Calculated properties

compound & space group & method & mean atomic volume [Å3/atom] & expt. \\
\hline
InI & Cmcm & r2SCANh & 38.0 & volume 37.20 Å³/atom (diffraction) \\
Cd2Re2O7 & Fd-3m & DFT-HSE06 & 12.1 & volume 12.13 Å³/atom (diffraction) \\
strontium peroxide & #139 & DFT-PBE & 14.4 & volume 13.76 Å³/atom (diffraction) \\
Ba$_{3}$P$_{3}$O$_{10}$Cl & #29 & DFT (LDA) & 15.7 & volume 16.64 Å³/atom (293 K, diffraction) \\
PrScO3 & Pnma & r2SCAN0 & 13.0 & volume 13.01 Å³/atom (298 K, diffraction) \\
bismuth oxyselenide & #139 & HSEsol & 17.9 & volume 18.49 Å³/atom (diffraction) \\
C49 zirconium disilicide & - & HSE06+D3 & 15.8 & volume 16.71 Å³/atom (diffraction) \\
1:2 ordered perovskite barium magnesium niobate & - & HSE06+D3 & 13.2 & volume 13.65 Å³/atom (diffraction) \\
L12 PtCu$_{3}$ & - & DFT-PBE & 13.0 & - \\
double perovskite barium yttrium tantalate & #225 & DFT-r2SCAN & 15.1 & - \\
MnP-type palladium monogermanide & #62 & r2SCAN+D4 & 16.0 & volume 15.75 Å³/atom (diffraction) \\
yttrium aluminum garnet (YAG) & - & BEEF-vdW & 11.2 & volume 10.77 Å³/atom (293 K, diffraction) \\